Calculated properties

Task: estimate the HSE06+D3 result for thallium(I) chloride (R-3c).
Answer: magnetic moment per atom 0.00 μB per atom

Q: What does r2SCAN+U give for Ba4CrF10 (I4) (remark: the magnetic order is undecided)?
A: The magnetic moment per atom is 0.27 μB per atom.

Task: estimate the DFT-r2SCAN result for TiWMoOs (F-43m).
Answer: theoretical density 14.17 g/cm3, E_coh 6.94 eV atom⁻¹ and D(EF) 0.267 per eV per atom

Q: What does r2SCAN+rVV10 give for Y2FeBr2 (P-3m1)?
A: The theoretical density is 4.88 g/cm3, the energy above the lowest-energy combination of other phases is 186 meV/atom, the E_coh is 4.31 eV atom⁻¹ and the D(EF) is 0.18 per eV per atom.

Task: estimate the DFT-PBE result for TiOsP (Ima2).
Answer: average volume per atom 14.0 Å³/atom

Task: estimate the DFT-HSE06 result for BaCuSb (P63/mmc).
Answer: magnetic moment per atom 0.00 μB per atom

Q: What does DFT-r2SCAN give for lanthanum nickel carbide (Cc)?
A: The incompressibility is 142 GPa.

Task: estimate the r2SCAN+U+rVV10 result for VSCl2 (Imm2).
Answer: average volume per atom 23.1 Å³/atom

Q: What does DFT-HSE06 give for CaAl2O3(TeO3) (R3)?
A: The theoretical smallest valence-to-conduction band separation at the same k-point is 4.74 eV.

Q: What does r2SCAN+rVV10 give for Na2CaCl4 (P4122) (non-spin-polarized)?
A: The average volume per atom is 26.8 Å³/atom.

Task: estimate the r2SCAN+rVV10 result for Rb4PdC16Br6 (Cm).
Answer: energy above the lowest-energy combination of other phases 32 meV/atom

Task: estimate the r2SCAN+U result for barium monoferrite (Cmc21).
Answer: theoretical density 4.77 g/cm3 and energy above the lowest-energy combination of other phases -25 meV/atom
In the lab, it shows a density of 4.806 g/cm³ (orthorhombic, X-ray density, XRD Rietveld refinement).

Task: estimate the DFT-r2SCAN result for Gd6O7NF (Cm).
Answer: magnetic moment per atom 0.00 μB per atom

Q: What does DFT-r2SCAN give for NbS2Cl2 (C2/m)?
A: The average volume per atom is 23.0 Å³/atom.
In experiments on it, the volume is 21.75 Å³/atom (diffraction).

Q: What does PET-MAD corrected by r2SCAN, by classical dynamics give for AlVO4 (I-4) (temperature: 800)?
A: The average linear thermal expansion coefficient from 300 to 800 K is -20.5 10⁻⁶/K.

Q: What does r2SCAN+U give for YFeSbO6 (P312)?
A: The shear modulus μ is 69 GPa and the modulus of elasticity in tension is 179 GPa.